According to HSE06 hybrid DFT, w-BN (space group No. 186) (sheared by +2.25% between the [11-20] and [0001] axes) has a theoretical minimum direct band gap of 9.927 eV. Experimentally, BN (hexagonal layered, P63/mmc) has a smallest direct gap of 6.36 eV (film, 300 K, photocurrent excitation spectroscopy).
At the DFT (PBEsol) level, SrGaGeH (space group No. 156) shows a c13 of 22.61 GPa, a c33 of 64.84 GPa, a c44 of 42.26 GPa, a νH of 0.180, an aggregate compressional wave velocity VP of 4.590 km s⁻¹ and an isotropic aggregate VS of 2.869 km s⁻¹.
According to DFT (PBEsol), AlBAs2 (space group P-4m2) has a theoretical band gap of 0.57 eV.
At the r2SCAN meta-GGA level, NiIn2 (space group I4/mcm) (remark: without LO-TO splitting) shows a highest-frequency Γ mode without LO–TO splitting of 201 cm⁻¹.
According to DFT (PBEsol), beta-NiZn (space group No. 221) (lattice parameters set to NiAl values) has a net spin moment of 0.00 Bohr magnetons per atom.
At the PW91 level, CaIrSi₃ (space group No. 107) (remark: doubtful: it includes the strain energy of another functional's geometry) shows a formation energy of -0.64 eV per atom.
According to PW91, Mo₃Ag (space group No. 221) has a N(E) within ~0.2 eV of EF of 0.606 states/eV per atom and a mean Fermi velocity ⟨vF⟩ of 6.392 10⁵ m/s.
At the DFT (PBEsol) level, B2 CoGa (space group Pm-3m) shows a cell volume per atom of 11.5 Å^3/atom. In experiments on CoGa (Pm-3m), the volume is 11.98 Å³/atom (diffraction).
At the r2SCAN meta-GGA level, NiAs-type NiTe shows a theoretical band gap of 0.00 eV.
According to DFT (PBEsol), AlB2-type ZrB2 (space group P6/mmm) has a unit-cell parameter a of 3.157 angstrom, a lattice constant c of 3.506 angstrom, a crystal density of 6.191 g/cm3, an average distance from each atom to its closest neighbor of 2.058 angstrom and an average bond length from Zr to its 12 closest atoms of 2.529 angstrom. Experiment gives it a = 3.16, c = 3.53 Å (AlB2 type, approximate) and a density of 6.09 g/cm³ (hexagonal, from X-rays).
According to DFT-LDA, GaAlP₂ (space group No. 115) (remark: doubtful) has an average electron effective mass of 0.34 mₑ.
According to DFT (PBEsol), InGaN₂ (space group No. 160) has a crystal density of 6.582 g/cm3, an average distance from each atom to its closest neighbor of 1.992 angstrom, a unit-cell parameter a of 3.350 angstrom, a lattice constant c of 16.55 angstrom and an avg. NN distance at the N site (4 neighbors) of 2.060 angstrom.
According to DFT (PBEsol), CaNi₂Si₂ (space group No. 139) has a ρ(300 K) of 12.7 micro-ohm cm.
At the PET-OMat-S (machine-learned potential) level, VWSi4 (space group Cmmm) shows a formation energy of -0.38 eV per atom.
According to AM05+SOC, theta-TaN (space group No. 187) (+2.25% [1-100] uniaxial strain) has a N(E) within ~0.2 eV of EF of 0.026 states/eV per atom.
According to PET-OMAD-S (machine-learned potential), SnCdZnTe₃ (space group No. 156) has a formation energy of -0.22 eV per atom.
At the DFT (PBEsol) level, AuCu3-type ScIn₃ (space group No. 221) shows a cell volume per atom of 22.0 Å^3/atom. Experiment gives it a volume of 22.18 Å³/atom (diffraction).
At the PET-OMAD-S (machine-learned potential) level, BeHgZnTe₃ (space group No. 156) shows a cell volume per atom of 28.0 Å^3/atom.
At the SevenNet-0 (machine-learned potential) level, TaCuNiAl (space group No. 99) (remark: doubtful: it relaxed to a cell whose proportions differ from the given one's by over 8%) shows a G_VRH of 41.66 GPa, a Young's modulus (Voigt–Reuss–Hill average) of 113.5 GPa, a c11 of 162.4 GPa, a c12 of 131.6 GPa, a c13 of 118.8 GPa and a c33 of 176.7 GPa.
At the RPBE+SOC level, WC-type VN shows a cell volume per atom of 8.8 Å^3/atom. In the lab, VN (Fm-3m) shows a volume of 8.77 Å³/atom (diffraction).
According to DFT-LDA, KAs4O6I (space group P6/mmm) has a directional harmonic mean hole mass ⟨1/mh*⟩⁻¹ of 0.769 mₑ.
According to DFT (PBEsol), alpha-Sn (space group No. 227) (biaxially strained by +3% in the (001) plane, cell otherwise fixed) has a lowest optical-branch frequency at the BZ center (negative for an imaginary mode) of 167.5 cm⁻¹.
At the r²SCAN+SOC level, TaMoN₂ (space group No. 25) shows a N(E) within ~0.2 eV of EF of 0.373 states/eV per atom and a mean Fermi velocity ⟨vF⟩ of 4.470 10⁵ m/s.
According to DFT (PBEsol), rock salt MgSe has a theoretical minimum direct band gap of 2.512 eV. In experiments on MgSe (zinc blende, F-43m), the band gap is 4.05 eV (300 K).
At the DFT (PBEsol) level, AlB2-type TaB2 (space group P6/mmm) shows a bulk modulus B0 of 320 GPa. As measured, it has a bulk modulus of 336.3 GPa (AlB2-type hexagonal, powder, equation of state from high-pressure X-ray diffraction).
According to DFT (PBE), Mg₂Ni₃P (space group No. 166) has a N(E) within ~0.2 eV of EF of 0.530 states/eV per atom.
At the r2SCAN meta-GGA level, Hf₃WAl₂C₂ (space group No. 156) (remark: without LO-TO splitting) shows a highest-frequency Γ mode without LO–TO splitting of 628 cm⁻¹.
At the DFT (PBEsol) level, InGaB₂N₄ (space group No. 82) shows a lowest optical-branch frequency at the BZ center (negative for an imaginary mode) of 207.2 cm⁻¹, an average lattice thermal conductivity at 300 K of 36.33 W/(m K), a κL perpendicular to c at 300 K of 38.87 W/(m K), an average lattice thermal conductivity of the isotopically pure crystal at 300 K of 37.17 W/(m K), an average ε∞ of 6.228 and a directionally averaged long-wavelength refractive index of 2.496.
According to PET-OMAD-S (machine-learned potential), RuAgCu2 (space group P3m1) (remark: without LO-TO splitting) has a highest-frequency Γ mode without LO–TO splitting of 247 cm⁻¹.
At the DFT (PBEsol) level, fluorite-type AuGa₂ shows a N(E) within ~0.2 eV of EF of 0.308 states/eV per atom, a mean Fermi velocity ⟨vF⟩ of 11.17 10⁵ m/s, an orientationally averaged unscreened plasma frequency of 7.619 eV and a mean ρ0 × λ over crystal directions of 10.28 10⁻¹⁶ Ω m².
According to DFT (PBEsol), Ta₂NbN₃ (space group No. 155) (+1.2% biaxial strain parallel to (0001)) has a strain energy per atom of 7.366 meV per atom and a mean in-plane stress σ∥ (positive = tensile) of 9.284 GPa.
At the PET-OMat-S (machine-learned potential) level, half-Heusler LuPdSb shows a lowest optical-branch frequency at the BZ center (negative for an imaginary mode) of 133.7 cm⁻¹, an average lattice thermal conductivity at 300 K of 7.291 W/(m K) and an average lattice thermal conductivity of the isotopically pure crystal at 300 K of 7.394 W/(m K).